ordered K0.25Rb0.75SrBi (I4mm, tetragonal), +3.6% biaxial strain in the (001) plane; DFT-PBEsol; calculated direct gap Eg,dir: 0.732 eV
GaBiAg2Se4 (I-4, tetragonal); EV93; calculated direct gap Eg,dir: 1.859 eV
ordered Mg0.25Cd0.75Te (R3m, rhombohedral); DFT-r2SCAN; calculated direct gap Eg,dir: 1.460 eV
InCuSrSe3 (P2_1/m, monoclinic); DFT-r2SCAN; calculated direct gap Eg,dir: 0.516 eV
Al2InP2As (I-4m2, tetragonal), -4.5% biaxial strain in the (110) plane; DFT-HSE06; calculated direct gap Eg,dir: 2.148 eV; elastic strain energy: 37.35 meV atom⁻¹; mean in-plane stress (negative in compression): -6.078 GPa
Cu3NbS3Se (R3m); TASK; calculated direct gap Eg,dir: 2.327 eV
ZnSr2BaSi2O8 (P-3m1, trigonal); DFT-r2SCAN; calculated direct gap Eg,dir: 5.479 eV
potassium fluoride (P6_3/mmc, hexagonal); DFT-HSE06; calculated direct gap Eg,dir: 7.300 eV; vs measured: KF (rocksalt, Fm-3m): band gap 10.9 eV (80 K, direct, Γ15(3/2)-Γ1 interband threshold, optical absorption)
B3NP2 (Imm2, orthorhombic), -1.5% uniaxial strain along [010]; PBEsol0; calculated direct gap Eg,dir: 2.691 eV
gallium orthotantalate (Cmmm, orthorhombic), +1% uniaxial strain along [100]; GW (G0W0@PBE); calculated direct gap Eg,dir: 3.415 eV
GaAgCs2Cl6 (Fm-3m, cubic); evGW0@r²SCAN; calculated direct gap Eg,dir: 3.248 eV
ZnLaPO (R-3m, rhombohedral); DFT-HSE06; calculated direct gap Eg,dir: 1.989 eV; vs measured: ZnLaPO (P4/nmm): band gap 1.5 eV (approximate)
ordered SiSbTe0.5Se2.5 (P1, triclinic), at 3 GPa; M06-SX; calculated direct gap Eg,dir: 1.027 eV
ordered In0.75Ga0.25P0.75As0.25 (Pm, monoclinic), at 2 GPa; DFT-HSE06; calculated direct gap Eg,dir: 1.360 eV
Na3BiS4 (I-43m), on the lattice of Na3SbS4; DFT-HSE06; calculated direct gap Eg,dir: 1.974 eV
chalcopyrite CdGeP2 (I-42d), -2% biaxial strain in the (110) plane; DFT-HSE06; calculated direct gap Eg,dir: 1.805 eV; elastic strain energy: 8.324 meV atom⁻¹; mean in-plane stress (negative in compression): -2.994 GPa; vs measured: unstrained CdGeP2 (I-42d): band gap 1.8 eV